Crystal, Symmetry, System, experiment, Theory, Remark, Result
TiCoPdSn, "F4̄3m, No. 216", at 15 GPa, -, rev-vdW-DF2, -, average DOS within approximately ±0.2 eV of the Fermi level 0.917 states/eV per atom; average Fermi velocity 2.359 10⁵ m/s
Mn₂Fe₂PdNi₁₁, "Amm2, No. 38", (100)-plane biaxial strain: +1%, -, PBEsol, -, mean atomic volume 11.1 A^3/atom
K₅NaS₃, "P6̄2m, No. 189", -, -, PET-MAD-S 1.6+D3(BJ) (machine-learned potential), -, formation energy per atom -1.18 eV/atom
Hf₂NbN₂, "R3m, No. 160", constrained to the Hf₂ZrN₂ lattice, -, RPBE, "doubtful: the average over energy may be far from the value at the Fermi level itself, and can even change the other way", average DOS within approximately ±0.2 eV of the Fermi level 0.396 states/eV per atom
GaScN2, P3m1, on the lattice of GaAlN2, -, r2SCAN, -, frequency of the lowest Γ-point optical mode (negative values denote imaginary frequencies) 113.2 1/cm
NbWTe₄, -, ultrathin sheet, -, PBE, -, average DOS within approximately ±0.2 eV of the Fermi level 0.645 states/eV per atom
Mg₂Mn₂As, "Fmm2, No. 42", -, -, PBE, -, formation energy per atom 0.08 eV/atom
hexagonal rubidium antimonide, -, -, Rb3Sb (cubic): band gap 1.0 eV (p-type photocathode), HSE06@PBE, -, computed band-gap energy 0.63 eV
4H-silicon carbide, "P6₃mc, No. 186", "+2.4% (0001) biaxial strain, out-of-plane dimension fixed", "unstrained SiC (4H, P63mc): band gap 3.26 eV (indirect)", HSE06@PBE, -, computed band-gap energy 3.04 eV
Fe₇Co₆Ni, "P2/m, No. 10", "+1% (001) biaxial strain, out-of-plane dimension fixed", -, PBE, -, average DOS within approximately ±0.4 eV of the Fermi level 0.803 states/eV per atom; spin polarization around the Fermi energy -62.44 %; largest atomic spin magnetic moment 2.843 Bohr magnetons; strain energy E_s 3.124 meV per atom; average in-plane stress (σ_xx + σ_yy)/2 (tensile > 0) 4.202 GPa
Ag₃Zn₃Sn₂, "Pmm2, No. 25", sheared by +3.38% between the [010] and [001] axes, -, PET-MAD-S 1.6 (machine-learned potential), doubtful: it relaxed to a cell whose proportions differ from the given one's by over 8%, strain energy E_s -0.259 meV per atom; shear component of the stress tensor -0.083 GPa
Ga₂AlAs₃, "P3m1, No. 156", (0001)-plane biaxial strain: +1.2%, -, PW91, -, computed band-gap energy 0.59 eV
InAlO3, Pm-3m, -, -, LDA, -, formation energy per atom -2.25 eV/atom
CrTaC₂, "P4/mmm, No. 123", -, -, revPBE, -, formation energy per atom -0.27 eV/atom
Hf₂TiMoO₈, "Cm, No. 8", -, -, PBEsol, -, average Mo-site bond length (first coordination sphere) 1.808 Å
FeCoNiPt, P4/mmm, -, -, EAM (force field), -, bulk modulus K 178 GPa
WGe2, I4/mmm, -, -, PBE, -, mean atomic volume 15.6 A^3/atom
delta-niobium nitride, -, at 9 GPa, NbN (Fm-3m) at ambient pressure: volume 10.50 Å³/atom (diffraction), revPBE, -, mean atomic volume 10.8 A^3/atom
OsTcO₆, "P4/mmm, No. 123", -, -, RPBE, -, mean atomic volume 13.5 A^3/atom
BaSrRu₂O₆, "Amm2, No. 38", -, -, PBE, -, mean atomic volume 13.1 A^3/atom
lead indium tantalate, "I4/m, No. 87", -, -, LAK, -, effective mass of electrons 0.33 mₑ
Ba₂InVO₆, "P4/mmm, No. 123", -, -, rSCAN, -, average DOS within approximately ±0.2 eV of the Fermi level 0.082 states/eV per atom
Li2TaNbO6, R3, +2.25% shear strain between [11-20] and [0001], -, PBE, -, effective mass of electrons 1.13 mₑ
La₃FeAl₂O₉, "P4/mmm, No. 123", (001)-plane biaxial strain: -3%, -, PBEsol, doubtful, largest atomic spin magnetic moment 2.042 Bohr magnetons; strain energy E_s 28.19 meV per atom